Computed values

Ga₂S₂Te [I4₁md], +1.5% isotropic strain within the (110) plane / MS2 / calculated direct gap E_g,dir: 2.462 eV
SnHg2ZnS4 [I-42m] / HSE06 / calculated direct gap E_g,dir: 2.170 eV
Na₂GeN₂ [I4/mmm] / GAM (remark: doubtful) / static k value: 9.4
MgSr₂Se₃ [P3̄m1] / LDA / mean atomic volume: 25.5 Å3/atom
Lu₂AsBi [R3̄m], +1.2% isotropic strain within the (0001) plane / HISS / DOS within ~0.2 eV of E_F: 0.088 states/eV per atom / E_strain: 2.885 meV/atom / average in-plane normal stress (+ tensile, − compressive): 1.506 GPa
WIn₂O₆ [P3̄1m] / LAK / mean atomic volume: 12.1 Å3/atom
Sn₈Ca₃Ba [R32] / r2SCAN+rVV10+SOC / formation energy from the elements: -0.40 eV per atom
Al₅Ti [R3̄c] / PBEsol / phonon-limited in-plane resistivity ρ_ab at room temperature: 31.68 μΩ·cm / 300 K lattice-scattering resistivity along c: 51.36 μΩ·cm / λ_e-ph: 0.419 / electronic MFP λ_e (T = 300 K): 4.878 nm
PtIrW₂ [Cmmm] / LDA / DOS within ~0.2 eV of E_F: 0.602 states/eV per atom
GaTi₆As₂ [P6̄2m] / LDA / calculated band gap: 0.00 eV
Cd₂SrO₃ [Immm] / r2SCAN (remark: without LO-TO splitting) / top zone-centre optical mode: 560 cm^-1
antimony sesquioxide (Sb₂O₃) [P2₁/c], -2.4% isotropic strain within the (010) plane / HSE06+D3(BJ) / mean atomic volume: 16.3 Å3/atom; vs experiment: unstrained Sb2O3 (Fd-3m): volume = 17.10 Å³/atom (diffraction)
IrRbSe₂ [R3m] / HSE06 / calculated direct gap E_g,dir: 2.134 eV
Ta2O5 [Cmmm], at 3 GPa / B3PW91 / calculated band gap: 3.89 eV; vs experiment: Ta2O5 (phase not stated) at ambient pressure: band gap = 4.0 eV
CdAg₂SiSSe₃ [Cm] / SevenNet-0 (machine-learned potential) / formation energy from the elements: -0.39 eV per atom
defect chalcopyrite cadmium indium telluride [I4̄], external pressure of 1 GPa / DD-r2SCANH / calculated direct gap E_g,dir: 1.893 eV; vs experiment: CdIn2Te4 (I-4) at ambient pressure: smallest direct gap = 1.25 eV (293 K, unpolarized, optical absorption)
Cu₃KS₂ [P3̄m1] / PBEsol / hole effective mass m_h* harmonically averaged over directions: 0.597 mₑ / arithmetic mean of the Voigt and Reuss shear moduli: 11.57 GPa / aggregate Young's modulus Y (VRH): 28.99 GPa / single-crystal elastic constant C11: 47.25 GPa / single-crystal elastic constant C12: 16.44 GPa
Bi₆In₃CaSr₂ [C2/m] / r2SCAN (remark: without LO-TO splitting) / top zone-centre optical mode: 150 cm^-1
Cd₃MnSe₄ [P4̄2m] / AM05 / magnetic moment: 0.00 μB per atom
YLaO₄ [P1], +3% isotropic strain within the (010) plane / r2SCAN / mean atomic volume: 14.7 Å3/atom
TiAuAgCs₂S₄ [C222] / PBEsol (remark: without LO-TO splitting) / top zone-centre optical mode: 404 cm^-1
ZnFe₃ [Pm3̄m] / HSE06 / formation energy from the elements: 0.03 eV per atom
Lu3NbO7 [Cmcm] / r2SCAN (remark: without LO-TO splitting) / top zone-centre optical mode: 926 cm^-1
KLaGeF6 [P3] / PET-MAD-S 1.6 (machine-learned potential) / single-crystal elastic constant C44: 17.46 GPa / Hill-averaged Poisson ratio: 0.271 / longitudinal sound speed in the polycrystalline material: 4.061 km s⁻¹ / polycrystalline shear wave velocity: 2.275 km s⁻¹ / elastic Debye temperature θ_D: 302.3 K